DFT results

Formula, Space group, System, Functional, Cell volume per atom [A^3/atom], observed
CoRhFeSi, #216, "ε_[001] = +1%, uniaxial", r2SCAN+rVV10, 12.1, -
4H-carborundum, #186, "ε_[11-20] = +0.8%, uniaxial", r2SCAN, 10.4, unstrained SiC (R3m): volume 10.36 Å³/atom (diffraction)